Computed values

Cu3TaS3Te (space group R3m) (+2% uniaxial strain along [1-100], other dimensions held) was studied in r²SCAN, where its computed minimum direct band gap equals 2.308 eV.
tetragonal AgCuAl<sub>2</sub>S<sub>4</sub> (space group I-42m, No. 121) (+1.5% biaxial strain in the (001) plane) was studied in DD-RSH-CAM, where its computed minimum direct band gap equals 3.026 eV.
Experiment gives Ba2In2O5 (Ima2) an optical gap of 2.94 eV (at an unstated temperature, by diffuse reflectance spectroscopy, on a polycrystal). Within HSE06, orthorhombic barium indium oxide is found to have a computed minimum direct band gap of 2.195 eV.
Within rev-vdW-DF2, CTe2 (space group Pbcn) (at 0.5 GPa) is found to have a computed minimum direct band gap of 0.725 eV.
Within PBEsol, tetragonal LiLuO<sub>2</sub> (space group I4<sub>1</sub>/amd, No. 141) (+1.5% biaxial strain in the (110) plane, other dimensions held) is found to have a computed minimum direct band gap of 3.782 eV.
Within SOGGA, rhombohedral CsBrF<sub>2</sub> (space group R-3m, No. 166) is found to have a computed minimum direct band gap of 3.258 eV.
Within r²SCAN, K4OBr2 (space group I4/mmm) (+3% uniaxial strain along [110], other dimensions held) is found to have a computed minimum direct band gap of 1.387 eV.
Within HSE06@PBE, monoclinic WMoSSe<sub>3</sub> (space group P2<sub>1</sub>/m, No. 11) (at 0.5 GPa) is found to have a computed minimum direct band gap of 1.685 eV.
Experiment gives unstrained Ba2YNbO6 (Fm-3m) a band gap of 3.8 eV (powder, diffuse reflectance). Within HSE06@PBE, cubic barium yttrium niobate (space group Fm-3m, No. 225) (+0.5% uniaxial strain along [111]) is found to have a computed minimum direct band gap of 4.893 eV.
trigonal MgCd<sub>4</sub>Zn<sub>3</sub>Se<sub>8</sub> (space group P3m1, No. 156) was studied in LDA, where its computed minimum direct band gap equals 0.603 eV.
tetragonal Ag<sub>3</sub>InAl<sub>2</sub>Se<sub>6</sub> (space group I-4, No. 82) (at 4 GPa) was studied in PBEsol, where its computed minimum direct band gap equals 0.791 eV.
Within PBEsol, monoclinic SnGe<sub>5</sub>SeTe<sub>5</sub> (space group Pm, No. 6) is found to have a computed minimum direct band gap of 0.299 eV.
Within HSE06, monoclinic Li<sub>4</sub>Nb<sub>4</sub>SO<sub>7</sub> (space group Cm, No. 8) (+1.5% biaxial strain in the (001) plane) is found to have a computed minimum direct band gap of 2.201 eV.
Within GW (G₀W₀@r2SCAN), rhombohedral zinc metagermanate (space group R-3, No. 148) is found to have a computed minimum direct band gap of 3.730 eV.
Within r²SCAN, scheelite-type BaWO4 (space group I41/a) (+6.75% shear strain between [001] and [110]) is found to have a computed minimum direct band gap of 5.151 eV.
monoclinic auric chloride (space group P2<sub>1</sub>/c, No. 14) (-1.5% uniaxial strain along [100], other dimensions held) was studied in rev-vdW-DF2, where its computed minimum direct band gap equals 1.099 eV.